Calculated properties

Calculations on BaSiO₃ (P2₁) with DD-r2SCANH with spin-orbit coupling yield a calculated bandgap energy of 8.00 eV. With DFT-HSE06, we obtain for Y6PdI10 (P-1) a calculated smallest direct band-gap energy E_g,dir of 0.86 eV. Calculations on IrNiBa₂O₆ (C2/m) with r2SCAN+U yield a ΔH_f of -1.99 eV atom⁻¹. With DFT-PBEsol, we obtain for Tl3TaSe4 (I-43m) a ΔH_f of -0.52 eV atom⁻¹. Calculations on Fe₄Li₅O₈ (P1) with DFT-r2SCAN yield an average volume per atom of 10.5 Å^3/atom. Calculations on CsBa2Cr2F9 (C2) with r2SCAN+U (remark: the magnetic order is undecided) yield a maximum local magnetic moment of 3.08 Bohr magnetons, a magnetic polarization J of 0.42 T and a min(E_non-FM) − E_FM of 0.0 meV per magnetic atom. Measurements on KClO3 (P21/m) find a formation enthalpy of -397.7 kJ/mol, or -0.8244 eV/atom (298.15 K, National Bureau of Standards evaluation of thermochemical measurements). Calculations on KClO₃ (R3m) with DFT-PBE yield a ΔH_f of -0.72 eV atom⁻¹. Calculations on InNiMn (P6₃/mmc) with DFT-r2SCAN yield a ρ of 8.24 g cm⁻³, a decomposition energy ΔE_d (compound minus competing phases) of 64 meV per atom, an energy of cohesion of 3.57 eV atom⁻¹ and a N(E_F) of 0.39 per eV per atom. Calculations on cubic perovskite CsCaF3 (Pm-3m) with DFT-PBE yield a calculated bandgap energy of 6.92 eV. Calculations on CoK₄O₂F₃ (P4/nmm) with DFT-r2SCAN yield a maximum local magnetic moment of 2.58 Bohr magnetons, a magnetic polarization J of 0.00 T and a min(E_non-FM) − E_FM of -168 meV per magnetic atom. Calculations on Al₃Be₄Mn₉ (I4/mmm) with DFT-r2SCAN yield a net magnetic moment μ of 1.18 μ_B/atom. Calculations on AlB2AsO6 (C2) with DFT-r2SCAN yield a shear modulus of 23 GPa and an E of 57 GPa.